Simulation summary

Task: estimate the PBEsol result for intermetallic PtSn4 (Ccce).
Answer: cell length a 6.425 Å, b-axis length 11.36 Å, c-axis length 6.420 Å, crystallographic density D_x 9.492 g/cm³ and mean distance to the closest neighbouring atom 2.787 Å
When it is measured, a = 6.426, b = 11.381, c = 6.397 Å (diffraction, on the paper's own axes).

Task: estimate the AM05 result for intermetallic FePd3Ni3Al (P-4m2) (remark: doubtful: it includes the strain energy of another functional's geometry).
Answer: formation energy per atom -0.25 eV/atom

Task: estimate the PBE result for TiAg3Al8 (C222).
Answer: density of states within about 0.4 eV of the Fermi energy 0.430 states/eV per atom

Q: What does PET-OMAD-S+D3(BJ) (machine-learned potential) give for magnesium cadmium chloride (Mg2CdCl6) (C2/m)?
A: The shear modulus (VRH average) is 13.86 GPa, the isotropic Young's modulus in the Voigt–Reuss–Hill (VRH) scheme is 35.08 GPa and the Poisson's ratio (Voigt–Reuss–Hill average) is 0.265.

Task: estimate the PBE+D3 result for a sheet of BiSbTe3.
Answer: calculated minimum vertical band gap 1.030 eV

Task: estimate the PBEsol result for intermetallic Fe7Co4Ni3 (P4/mmm) (-0.75% uniaxial deformation along [001]).
Answer: density of states within about 0.4 eV of the Fermi energy 1.045 states/eV per atom, DOS spin polarization near E_F -67.19 %, largest single-site spin moment (m_max) 2.722 Bohr magnetons and σ_uniaxial (tensile > 0) -0.538 GPa

Q: What does PBE give for lutetium orthoaluminate (C2/m) (lattice parameters set to InAlO3 values)?
A: The calculated bandgap energy is 4.25 eV.

Task: estimate the r2SCAN result for Ga4PAsSb2 (Pm) (+1.2% uniaxial deformation along [100]).
Answer: calculated minimum vertical band gap 0.480 eV

Q: What does PBEsol give for Mg2Cd2SeTe3 (Cm) (-0.8% uniaxial strain along [001])?
A: The strain-induced change in total energy is 0.260 meV/atom and the σ_uniaxial (tensile > 0) is -0.283 GPa.

Task: estimate the PBE result for lithium silver tantalum oxide (LiAgTa2O6) (R3).
Answer: electron effective mass 0.93 m_e

Task: estimate the PBE result for ordered Hg0.5Zn0.5O (Cmmm) (uniaxially strained by +3.6% along [100], zero transverse strain).
Answer: mean distance to the closest neighbouring atom 2.083 Å, minimum first-shell distance around Zn 2.008 Å and longest Zn–X distance (X = first-shell neighbor) 2.034 Å

Q: What does LDA give for Hf3CN2 (P-3m1) (+1% uniaxial deformation along [0001])?
A: The cell volume per atom is 11.5 Å³ per atom.

Q: What does PBEsol give for red copper oxide (Pn-3m) (pressurized to 3 GPa)?
A: The temperature of fusion (T_fus) is 1051 K.
Measurements on Cu2O (cuprite, Pn-3m) at ambient pressure find a melting point of 1508 K (at 80 Pa).

Task: estimate the SevenNet-l3i5 (machine-learned potential) result for yttrium gallium aluminum nitride (YGa2AlN4) (P-42m) (remark: without LO-TO splitting).
Answer: highest-frequency Γ mode without LO–TO splitting 690 cm^-1

Task: estimate the r2SCAN result for cobalt palladium silicide (CoPdSi) (P-62m) (spins antiparallel between neighbouring (0001) planes).
Answer: magnetic moment per atom 0.00 Bohr magnetons per atom

Task: estimate the HSE06@PBE result for lithium tantalum niobium oxide (Li2TaNbO6) (R-3).
Answer: calculated bandgap energy 4.91 eV

Task: estimate the SevenNet-l3i5 (machine-learned potential) result for V2CSi (R-3m) (under biaxial strain of +0.75% in the (0001) plane).
Answer: strain-induced change in total energy 0.820 meV/atom and avg. in-plane stress (+ = tension) 1.525 GPa

Task: estimate the MS2 result for a sheet of Sb2SeTe2.
Answer: formation energy per atom -0.12 eV/atom

Q: What does LDA give for carbon (Fd-3m) (uniaxially strained by -3% along [001], zero transverse strain)?
A: The minimum optical phonon frequency ω_min at the Γ point (imaginary modes negative) is 1359 cm^-1.

Task: estimate the PBE result for vanadium(III) nitride (P4/nmm) (pressurized to 4 GPa).
Answer: N(E_F) 0.776 states/eV per atom and average Fermi velocity 4.483 10⁵ m/s

Task: estimate the PBEsol result for Ti3CrCN3 (Cm) (-3% uniaxial strain along [001], other dimensions held).
Answer: magnetic moment per atom 0.19 Bohr magnetons per atom

Q: What does WC give for intermetallic MnFe (Pm-3m)?
A: The magnetic moment per atom is 1.51 Bohr magnetons per atom.

Q: What does PBEsol give for zirconium platinum nickel silicide (ZrPtNi2Si4) (Pm) (pressurized to 16 GPa)?
A: The cell volume per atom is 12.8 Å³ per atom.

Q: What does PBE+D3(BJ) give for W3HfSe5Te3 (Pm)?
A: The cell volume per atom is 22.3 Å³ per atom.

Q: What does r2SCAN give for niobium vanadium tungsten oxide (NbVWO8) (Cm) (remark: doubtful: it includes the strain energy of another functional's geometry)?
A: The formation energy per atom is -2.55 eV/atom.

Task: estimate the r2SCAN result for yttrium chromium oxide (Y3CrO6) (Cmc21).
Answer: largest single-site spin moment (m_max) 2.830 Bohr magnetons

Task: estimate the LDA result for zirconium titanium vanadium oxide (ZrTiV2O8) (C222).
Answer: magnetic moment per atom 0.16 Bohr magnetons per atom

Task: estimate the LDA result for Al2B4N5P (Cm) (pressurized to 1.5 GPa).
Answer: cell volume per atom 11.1 Å³ per atom

Q: What does PET-OMAD-S (machine-learned potential) give for iridium platinum nickel silicide (Ir2PtNiSi4) (Pm) (under biaxial strain of -2.4% in the (100) plane)?
A: The strain-induced change in total energy is 17.20 meV/atom and the avg. in-plane stress (+ = tension) is -8.431 GPa.

Task: estimate the SevenNet-l3i5 (machine-learned potential) result for InGaPSb (R3m) (under +6.75% shear between [0001] and [1-100]).
Answer: strain-induced change in total energy 7.722 meV/atom and shear stress σ_s 1.285 GPa

Q: What does HSE06@PBE give for AgInSeS (I212121) (under biaxial strain of +2% in the (010) plane)?
A: The calculated bandgap energy is 1.03 eV.

Task: estimate the SCAN result for nickel (Im-3m).
Answer: magnetic moment per atom 0.61 Bohr magnetons per atom
When Ni (bcc, Im-3m) is measured, the saturation moment per atom is 0.52 μB (film under 3.5 nm thick on GaAs(001)).